Computed values

When TmCoSi (thulium cobalt silicide) (Pnma, orthorhombic) is calculated with r2SCAN meta-GGA (remark: 4f moments left out), the volume dependence of the magnetic moment, ∂ln m/∂ln V is 4.05 and the bulk modulus is 113 GPa. We ran r2SCAN meta-GGA on pyrochlore-type PbTcO3 and found that its volume dependence of the magnetic moment, ∂ln m/∂ln V is 0.03 and its bulk modulus is 162 GPa. When Y12Co6Sn intermetallic (Im-3, cubic) is calculated with r2SCAN meta-GGA, the volume dependence of the magnetic moment, ∂ln m/∂ln V is 2.88 and the bulk modulus is 54.3 GPa. We ran r2SCAN+U+rVV10 on NiO2F (P-1, triclinic) and found that its volume dependence of the magnetic moment, ∂ln m/∂ln V is 0.14 and its bulk modulus is 26.1 GPa. We ran r2SCAN meta-GGA on W2Cr3Fe intermetallic (R-3m, rhombohedral) and found that its volume dependence of the magnetic moment, ∂ln m/∂ln V is 1.49 and its bulk modulus is 274 GPa. When BaScGe (barium scandium germanide) (P4/nmm, tetragonal) is calculated with r2SCAN meta-GGA, the volume dependence of the magnetic moment, ∂ln m/∂ln V is 1.05 and the bulk modulus is 37.9 GPa. When HfV2 intermetallic (I4_122, tetragonal) is calculated with r2SCAN meta-GGA, the volume dependence of the magnetic moment, ∂ln m/∂ln V is 3.77 and the bulk modulus is 118 GPa. Measurements on HfV2 (Fd-3m) find a bulk modulus of 117 GPa (sound velocity). We ran r2SCAN+rVV10 on Sr3Ca4Bi4 intermetallic (Immm, orthorhombic) and found that its volume dependence of the magnetic moment, ∂ln m/∂ln V is -0.06 and its bulk modulus is 33.0 GPa. We ran r2SCAN meta-GGA on Co2FeGa intermetallic (P4/mmm, tetragonal) and found that its volume dependence of the magnetic moment, ∂ln m/∂ln V is 0.63 and its bulk modulus is 196 GPa. We ran r2SCAN meta-GGA on CeCo2Ge2 (cerium cobalt germanide) (I4/mmm, tetragonal) and found that its volume dependence of the magnetic moment, ∂ln m/∂ln V is 2.11 and its bulk modulus is 110 GPa. We ran r2SCAN meta-GGA on Fe5Ir (Cmmm) and found that its volume dependence of the magnetic moment, ∂ln m/∂ln V is 0.56 and its bulk modulus is 198 GPa. We ran r2SCAN meta-GGA on Ba8SrMg2 intermetallic (C2/m, monoclinic) and found that its volume dependence of the magnetic moment, ∂ln m/∂ln V is 0.62 and its bulk modulus is 9.6 GPa. When YAg3F7 (yttrium silver fluoride) (Cm, monoclinic) is calculated with r2SCAN meta-GGA, the volume dependence of the magnetic moment, ∂ln m/∂ln V is -0.01 and the bulk modulus is 58.4 GPa. We ran r2SCAN meta-GGA on Y4ScMg5 intermetallic (P4/mmm, tetragonal) and found that its volume dependence of the magnetic moment, ∂ln m/∂ln V is 0.84 and its bulk modulus is 45.2 GPa. We ran r2SCAN meta-GGA on MoRh2Al8 intermetallic (Immm, orthorhombic) and found that its volume dependence of the magnetic moment, ∂ln m/∂ln V is 0.78 and its bulk modulus is 147 GPa. We ran r2SCAN meta-GGA on NbFe5 (F-43m) and found that its volume dependence of the magnetic moment, ∂ln m/∂ln V is 0.90 and its bulk modulus is 171 GPa. We ran r2SCAN meta-GGA on Sc4MgZn (P4/mmm) and found that its volume dependence of the magnetic moment, ∂ln m/∂ln V is 0.16 and its bulk modulus is 58.2 GPa. We ran r2SCAN meta-GGA on NiZr6Cl15 (nickel zirconium chloride) (Im-3m, cubic) and found that its volume dependence of the magnetic moment, ∂ln m/∂ln V is 0.25 and its bulk modulus is 33.2 GPa. We ran r2SCAN meta-GGA on Sc4AuAlC2 (scandium gold aluminum carbide) (P-6m2, hexagonal) and found that its volume dependence of the magnetic moment, ∂ln m/∂ln V is 4.07 and its bulk modulus is 99.5 GPa. When WCo2Ir intermetallic (Cmcm, orthorhombic) is calculated with r2SCAN meta-GGA, the volume dependence of the magnetic moment, ∂ln m/∂ln V is 2.47 and the bulk modulus is 283 GPa. When RbNa2Fe3(P2O7)2Cl (C2/c, monoclinic) is calculated with r2SCAN+U, the volume dependence of the magnetic moment, ∂ln m/∂ln V is 0.03 and the bulk modulus is 61.1 GPa. When Cr2Ru5Ir intermetallic (Amm2, orthorhombic) is calculated with r2SCAN meta-GGA, the volume dependence of the magnetic moment, ∂ln m/∂ln V is 2.91 and the bulk modulus is 255 GPa. When Sr2CoSbO6 (P2_1/c, monoclinic) is calculated with r2SCAN+U, the volume dependence of the magnetic moment, ∂ln m/∂ln V is 0.02 and the bulk modulus is 152 GPa. When Ni4Cu4Zn intermetallic (I4/mmm, tetragonal) is calculated with r2SCAN meta-GGA, the volume dependence of the magnetic moment, ∂ln m/∂ln V is 3.66 and the bulk modulus is 182 GPa.